Calculated properties

CaTaN2 [R-3m] by HSE => formation enthalpy -1.3 eV atom⁻¹ [measured: formation enthalpy = -643.7 kJ/mol (powder, high-temperature oxide melt drop solution calorimetry)]
ordered GeS0.5Se1.5 [No. 31] by GGA-PBEsol (remark: doubtful: it includes the strain energy of another functional's geometry) => formation enthalpy -0.2 eV atom⁻¹
BaIr2Ru [No. 160] by r2SCAN+rVV10 => formation enthalpy 0.1 eV atom⁻¹
InSiCN [No. 156] by PET-OMat-S (machine-learned potential) => formation enthalpy -0.1 eV atom⁻¹
MnFeNiGa [No. 216] by RPA@PBEsol (remark: doubtful: it includes the strain energy of another functional's geometry) => formation enthalpy -0.2 eV atom⁻¹
ScW2Al4 [No. 139] by HSE => formation enthalpy -0.3 eV atom⁻¹
cubic dititanium carbide by r²SCAN => formation enthalpy -0.8 eV atom⁻¹
CSiGe2 [Pmm2] by GGA-PBEsol => formation enthalpy 0.4 eV atom⁻¹
ordered Ta0.5Nb1.5CN [No. 187] by HSE (remark: doubtful: it includes the strain energy of another functional's geometry) => formation enthalpy -0.9 eV atom⁻¹
Al5N3O3 [No. 25] by HSE => formation enthalpy -2.1 eV atom⁻¹
Ba2SrRuS6 [No. 87] by GGA-PBEsol => formation enthalpy -1.2 eV atom⁻¹
Co2AuCu [No. 123] by PET-OMat-S (machine-learned potential) => formation enthalpy 0.2 eV atom⁻¹